Simulation summary

- rhombohedral Hf2GaC (R3m), under 8 GPa: DFT (PBEsol) (remark: doubtful: the average over energy may be far from the value at the Fermi level itself, and can even change the other way) density of states within about 0.2 eV of the Fermi energy 0.281 states/eV per atom
- orthorhombic BaCaHf2O6 (Amm2): DFT (PBEsol) E_f -3.4 eV per atom
- sudovikovite (PtSe2), uniaxial strain ε = +1% along [11-20]: M06-SX computed bandgap energy 0.0 eV [experimental value: PtSe2 (1T, P-3m1): band gap = 0.62 eV (film, bilayer, scanning tunneling spectroscopy)]
- trigonal SnMg2S3 (P3m1): PET-OMat-S (machine-learned potential) E_f -1.0 eV per atom
- trigonal ZrSnS2Se2 (P3m1), under biaxial strain of -1.2% in the (0001) plane: rev-vdW-DF2 hole effective mass mh* harmonically averaged over directions 0.304 m0, elastic strain energy 3.212 meV/atom, mean in-plane stress (negative in compression) -1.740 GPa
- triclinic C28H24N2O4S4 (P-1), under 1 GPa: PET-MAD-S 1.6+D3(BJ) (machine-learned potential) mean atomic volume 9 A^3/atom [experimental value: C28H24N2O4S4 (P-1) at ambient pressure: volume = 10.78 Å³/atom (296 K, diffraction)]
- monoclinic C2HgN2Se2 (C2/m): HSE06+D3 mean atomic volume 23 A^3/atom
- CaRuO4 (I41/amd): MACE-MPA-0 (machine-learned potential) bulk modulus B0 70 GPa
- orthorhombic Nb2FeIr3 (Cmmm): AM05 magnetization M 0.1 μ_B/atom
- cubic Ta3Ag (Pm-3n): HSE06 hybrid DFT density of states within about 0.2 eV of the Fermi energy 1.275 states/eV per atom, Voigt–Reuss–Hill shear modulus 15.29 GPa, isotropic Young's modulus in the Voigt–Reuss–Hill (VRH) scheme 44.68 GPa, C11 255.8 GPa, C12 160.8 GPa, C44 5.38 GPa
- orthorhombic MgS (Cmcm): r2SCAN+rVV10 ρ 2.343 g/cm³, mean NN distance 2.539 angstrom, unit cell dimension a 3.551 angstrom, unit-cell parameter b 12.54 angstrom, c-axis length 3.591 angstrom, mean distance d_avg of the 5 nearest atoms from the Mg site 2.542 angstrom [experimental value: MgS (cubic, Fm-3m): density = 2.68 g/cm³ (298 K)]
- orthorhombic Zn6SSe2Te3 (Pmm2): PET-OMAD-S (machine-learned potential) E_f -0.5 eV per atom
- reidite (ZrSiO4) (I41/a): HSE06 hybrid DFT computed bandgap energy 6.1 eV [experimental value: ZrSiO4 (phase not stated): band gap = 6.5 eV (approximate)]
- tetragonal RbMg4PAs2 (P4/mmm), with the lattice vectors of CsMg4PAs2: DFT (PBEsol) mean NN distance 2.781 angstrom, mean distance d_avg of the 20 nearest atoms from the Rb site 4.125 angstrom
- cubic TaNbNiAl (F-43m), with the lattice vectors of TaMoNiAl: r2SCAN+rVV10 density of states within about 0.2 eV of the Fermi energy 1.308 states/eV per atom, average Fermi velocity 2.338 10⁵ m/s, maximum spin magnetic moment on a single atom 0.001 Bohr magnetons
- trigonal SrCaNI (P-3m1): HSE06 hybrid DFT computed bandgap energy 3.0 eV